| formula | symmetry | system | theory | calculated band gap Eg [eV] | experiment |
|---|---|---|---|---|---|
| triclinic GePb2Si2C4Sn | P1 | uniaxially strained by -1% along [001] | HSE06 | 1.3 | - |
| orthorhombic InAl3N4 | Amm2 | -1.5% (001) biaxial strain | vdW-DF2 | 2.4 | - |
| tetragonal KTaAs2 | I-42d | - | HISS | 1.2 | - |
| trigonal BaMgAu2V2O8 | P-3 | - | PBEsol | 1.6 | - |
| CO2 | Pnma | at 1 GPa | M06-2X | 11.1 | - |
| Pt2SiGe | Pmc21 | - | OFR2 | 0.0 | - |
| monoclinic Ti4PAsBiSb | P2/m | -1.5% (001) biaxial strain | HSE06 | 0.0 | - |
| monoclinic Ge4C | C2/m | - | LDA | 0.0 | - |
| Ca2AgO6I | R3 | - | HSE06 | 2.9 | - |
| hexagonal Ca3CuAl3Sn2 | P-62m | - | WC | 0.0 | - |
| MgLaNi2As2 | P-3m1 | - | TM | 0.0 | - |
| orthorhombic calcium orthostannate (Ca2SnO4) | Pbam | (001) biaxial strain, ε∥ = +3%, ε⊥ = 0 | r²SCAN+rVV10 | 3.2 | unstrained Ca2SnO4 (Pbam): band gap 5.05 eV |
| tetragonal Ba2IrH5 | I4mm | - | HSE06 | 0.7 | - |
| Ba2SrGa2AsP3 | Cm | - | r²SCAN50+SOC | 2.7 | - |
| LaAlSi2 | P-3m1 | - | SG4 | 0.0 | - |
| monoclinic Ag4AuSn | C2 | - | HSE06 | 0.0 | - |
| tetragonal NiPd4Al5 | P4/mmm | - | LDA | 0.0 | - |
| cubic Sr4In6O12Te | I-43m | - | LC-ωPBE | 7.2 | - |
| rhombohedral ScNaSSe | R3m | - | HSE06 | 2.6 | - |
| MgZnS2 | I-42d | - | HSE12s | 4.1 | - |
| rhombohedral silver metavanadate (AgVO3) | R-3 | - | HSE06 | 2.9 | - |
| orthorhombic Sc4As3S | Cmmm | +2% (001) biaxial strain | HISS | 0.0 | - |
| rhombohedral Sr4N2BrI | R-3m | - | HSE06 | 2.8 | - |
| orthorhombic InGaSb2 | Pmc21 | - | HSE06 | 0.4 | Ga0.5In0.5Sb (alloy, F-43m): band gap 0.34 eV |
| tetragonal MgGa2PbN4 | I-42m | in the unit cell of MgGa2SnN4 | r2SCAN | 1.1 | - |
| stannite copper zinc germanium selenide | - | uniaxially strained by -3.6% along [100] | HSE06 | 0.8 | unstrained Cu2ZnGeSe4 (phase not stated): band gap 1.63 eV (direct) |
| tetragonal FeCoNi2 | P4/mmm | - | HSE06 | 0.0 | - |
| orthorhombic bismuth phosphate (BiPO4) | Cmcm | - | DD-RSH-CAM | 6.5 | BiPO4 (P21/c): optical gap 3.8 eV (from a Tauc plot for an indirect gap, at an unstated temperature, by diffuse reflectance, on a powder) |
| tetragonal LaRu2Si2N | I4/mmm | uniaxially strained by +3% along [110] | optB88-vdW | 0.0 | - |
| tetragonal Ca2AgGaTe4 | I-42m | - | HSE06 | 2.1 | - |
| rhombohedral HgCd4Se2Te3 | R3m | - | HSE06 | 0.7 | - |
| monoclinic YInGaAlP4 | Pm | - | r2SCAN | 1.3 | - |